Task: estimate the PBEsol result for Mg1 O6 Sr1 Ti2 in No. 225.
Answer: cell volume per atom 11.4 A^3/atom

Q: What does optB88-vdW give for C3 Ti4 V2 in No. 157?
A: The cell volume per atom is 12.3 A^3/atom.

Q: What does r2SCAN+D3(BJ)-ATM give for Cd2SiTe4 in I-42m?
A: The cell volume per atom is 34.1 A^3/atom.

Task: estimate the BEEF-vdW result for Ni1 V5 in No. 10.
Answer: cell volume per atom 13.0 A^3/atom

Q: What does PBEsol give for Cl1 La3 O4 in No. 123?
A: The cell volume per atom is 18.9 A^3/atom.

Task: estimate the PBEsol result for ordered In0.4Sc0.6N in No. 12.
Answer: cell volume per atom 11.7 A^3/atom

Task: estimate the PET-MAD-S 1.6 (machine-learned potential) result for In6 Si5 in No. 167.
Answer: cell volume per atom 24.0 A^3/atom

Q: What does HSE06 give for Ag5 In1 in No. 155?
A: The cell volume per atom is 18.3 A^3/atom.

Task: estimate the HSE06 result for Al1 Cu3 Ni2 O6 in No. 12.
Answer: cell volume per atom 10.2 A^3/atom

Q: What does r2SCAN-L give for Ca2 Ni1 Pd1 Zn1 in No. 44?
A: The cell volume per atom is 20.3 A^3/atom.

Q: What does r2SCAN+rVV10 give for Pd1 Rh1 in No. 123?
A: The cell volume per atom is 14.2 A^3/atom.

Q: What does SevenNet-0 (machine-learned potential) give for Ge1 O4 Zr1 in No. 65 ((010) in-plane biaxial strain of -0.8%)?
A: The cell volume per atom is 11.3 A^3/atom.
As measured, unstrained Ge1 O4 Zr1 (I41/a) has a volume of 10.41 Å³/atom (diffraction).